Calculated properties

Within EV93, a (110) film of Ru3PtGeSi3 (about 11 Å thick, with Pb for the outermost Si) is found to have a work function of 3.3 eV.
Within r2SCAN-L, Zn2Sn2PSb3 in #5 is found to have a calculated gap between filled and empty levels of 0.155 eV.
The (010) surface of Ba3Zn2P4 in C2/m (4.3 Å film) was studied in hybrid DFT (HSE06), where its ionization potential equals 2.6 eV.
Within DFT (r2SCAN), In_Rh^{0} in SrRhZnIn in #160 (32-atom simulation cell) is found to have a mean outward shift of the defect site's first shell of neighbours of 0.089 Å and a largest shift of a host atom of 0.128 Å.
Within MS-PBEl, orthorhombic CuGeO3 (remark: not the ground state; doubtful: the cells may be in different spin or electronic states, so their differences needn't come from the stated change) is found to have a calculated widest gap near the Fermi level of 0.541 eV. Experiment gives CuGeO3 (Pmma) an optical gap of 3.5 eV (roughly, at an unstated temperature, from the absorption edge).
Within MS-PBEl, a (1 1 0)-oriented BaPtZn3 surface in #36 (slab thickness = 8.1 Å) is found to have a work function of 2.3 eV.
Within DFT (r2SCAN), Hf_Sc in ScTaCo2Bi2 in #31 (1 out of 4) is found to have a calculated widest gap near the Fermi level of 0.965 eV and a calculated gap between filled and empty levels of 0.000 eV.
Within HSEsol, a (0 0 1)-oriented RbInPo surface in #63 (slab thickness = 13.8 Å) is found to have a calculated smallest direct gap of 0.889 eV.
Ag_Au (site 2 of 3) in Sr2Au4ZnAl3 in #115 (25% Ag-doped) was studied in DFT (r2SCAN), where its lattice constant a equals 4.534 Å, its lattice constant c equals 10.40 Å, its mean distance from the doped site to its 4 nearest neighbours equals 2.620 Å and its change in volume per atom equals 0.331 %.
A neutral S interstitial in Sc3SiS2 in Immm (30-atom cell) was studied in SOGGA, where its density of states within about 0.4 eV of the Fermi level equals 0.358 states/eV per atom.
a (10-11)-oriented Hf2C surface in #166 (slab thickness = 11.1 Å) was studied in DFT (LDA), where its work function equals 3.5 eV.
a (11-20)-oriented Pt2Al3 surface in #164 (slab thickness = 4.2 Å) was studied in MEAM (force field), where its surface energy equals 1.1 J/m².